C14H14F6N2O6S2 (P-1): calculated and measured properties

Volume
- lab: 10.87 Å³/atom (173 K, diffraction)
- calculated, r²SCAN+rVV10: 10.1 Å³/atom